DFT results

Formula; Space group; System; Theory; Remark; Result; experimental value
Ba2FePtO6; Fm-3m; +1.6% biaxial strain parallel to (110); HSE; -; largest on-site spin moment 4.128 μ_B; -
Nb2Mg; I4/mmm; -; OFR2; -; "average DOS within approximately ±0.2 eV of the Fermi level 1.223 states/eV per atom; mean Fermi velocity ⟨vF⟩ 2.982 10⁵ m/s"; -
La2Rh4FeBi3; P-4m2; -; HISS; "not the ground state; doubtful"; mean atomic volume 21.9 Å3/atom; -
YGe2TaO8; I-4m2; uniaxial strain ε = +4.5% along [001]; GGA-PBEsol; doubtful; direction-averaged hole mass mh (harmonic mean) 0.900 mₑ; -
Lu3PdNi2; P4/mmm; -2% biaxial strain parallel to (100); MACE-MPA-0 (machine-learned potential); -; "ΔE vs. the undeformed cell 7.745 meV per atom; direction-averaged in-plane stress σip (positive for tension) -3.276 GPa"; -
Zr4Ir4FeCoNi2Al4; I-42m; +1.5% biaxial strain in the (001) plane; PBEsol+DMFT; -; "largest lasting magnetic moment of any d shell in the paramagnetic regime 0.750 μ_B; maximum instantaneous local moment of a d shell 1.808 μ_B; quasiparticle mass renormalization 1.711"; -
Nb2Pt2S6TeSe; Cm; -; LDA; -; average DOS within approximately ±0.4 eV of the Fermi level 0.393 states/eV per atom; -
Ni3ZnO7; R-3; +1% biaxial strain in the (0001) plane; HSE; -; "unit-cell parameter a 7.419 angstrom; cell parameter along the c axis 14.17 angstrom; calculated density 5.213 g/cm3; mean NN distance 1.849 angstrom; shortest Zn–X distance (X in the first shell) 1.955 angstrom; longest Zn bond length in the first coordination shell 1.996 angstrom"; -
Hg4SSeTe2; I-4; +2.4% biaxial strain parallel to (100), zero out-of-plane strain; N12; -; "ΔE vs. the undeformed cell 9.108 meV per atom; direction-averaged in-plane stress σip (positive for tension) 1.937 GPa"; -
MgHfYAg; P4mm; using the MgHfZrAg cell parameters; optB88-vdW; -; "average DOS within approximately ±0.2 eV of the Fermi level 1.045 states/eV per atom; mean Fermi velocity ⟨vF⟩ 2.784 10⁵ m/s"; -
CuHg2GaSe3S; Cc; -; MS0; doubtful: it includes the strain energy of another functional's geometry; ΔE relative to the Cm ordered structure (67% unlike pairs) -1.104 meV per atom; -
HgCd3S3Te; P3m1; -; r²SCAN; -; mean atomic volume 27.9 Å3/atom; -
hcp Ta; P63/mmc; -; EAM (force field); doubtful: it relaxed to a cell whose proportions differ from the given one's by over 8%; mean atomic volume 17.7 Å3/atom; Ta (P-421m): volume 18.34 Å³/atom (diffraction)
BaAu2; P6/mmm; -; RPA@r2SCAN; -; enthalpy of formation -0.73 eV/atom; -
BeAs2; P21/c; external pressure of 5 GPa; GGA-PBEsol; doubtful; average electron effective mass 0.79 mₑ; -
C6NH6Br3; P21/m; -2% biaxial strain parallel to (001); r2SCAN+D3(BJ); doubtful; average electron effective mass 2.43 mₑ; -
Ag2MnSeO6; R3; -; SevenNet-0+D3(BJ) (machine-learned potential); -; "single-crystal elastic constant C44 7.94 GPa; Poisson's ratio νH in the Hill approximation 0.395"; -
MnIr2Sn; Fm-3m; -; GGA-PBEsol; -; lowest q = 0 optical phonon frequency ν_opt (minus sign if imaginary) 124.7 1/cm; -
K4WO5; I4; -; r²SCAN; -; bulk modulus 31 GPa; -
PtS; F-43m; -; HSE; doubtful: it includes the strain energy of another functional's geometry; E − E(P42/mmc) 701.1 meV per atom; -
NaNCO; R3m; -; GW (G0W0@PBE); -; computed VBM–CBM gap 7.63 eV; -
Ta2W2Co; I4/mmm; on the lattice of Ta2W2Ru; r2SCAN+rVV10; -; magnetization M 0.35 μ_B/atom; -
TiClI3; P63mc; -; PET-OMAD-S+D3(BJ) (machine-learned potential); -; mean atomic volume 35.6 Å3/atom; -
CdZrO3; Pnma; -; GGA-PBEsol; -; Debye characteristic temperature from elastic data 473.5 K; -
Pr2Zr2O5S2; I4/mmm; -; TASK; -; largest on-site spin moment 1.840 μ_B; -
CdZn3Se4; I-42m; -; Stillinger-Weber (force field); -; "single-crystal elastic constant C44 32.43 GPa; Poisson's ratio νH in the Hill approximation 0.300; longitudinal wave velocity of the polycrystalline aggregate 4.364 km/s; transverse sound velocity vt of the polycrystalline aggregate 2.333 km/s; Debye characteristic temperature from elastic data 269.3 K"; -
Zr4NbC4; I4/m; -; MS1; -; average DOS within approximately ±0.2 eV of the Fermi level 0.467 states/eV per atom; -
Cr3Al4; I4/mmm; -2.4% biaxial strain in the (001) plane; SCAN; -; magnetization M 0.31 μ_B/atom; -
CdGaSbS; R3m; -1.5% biaxial strain parallel to (11-20); r²SCAN; -; "ΔE vs. the undeformed cell 4.576 meV per atom; direction-averaged in-plane stress σip (positive for tension) -1.670 GPa"; -
In3Ga4AlP8; Pm; -; r²SCAN; -; "shortest In–X distance (X in the first shell) 2.492 angstrom; longest In bond length in the first coordination shell 2.558 angstrom"; -
Ag12In3Au; Fmm2; -; N12; doubtful: it includes the strain energy of another functional's geometry; enthalpy of formation -0.06 eV/atom; -
Sc3Ga; Pm-3m; -; LDA; -; "average DOS within approximately ±0.2 eV of the Fermi level 1.450 states/eV per atom; mean Fermi velocity ⟨vF⟩ 2.125 10⁵ m/s"; -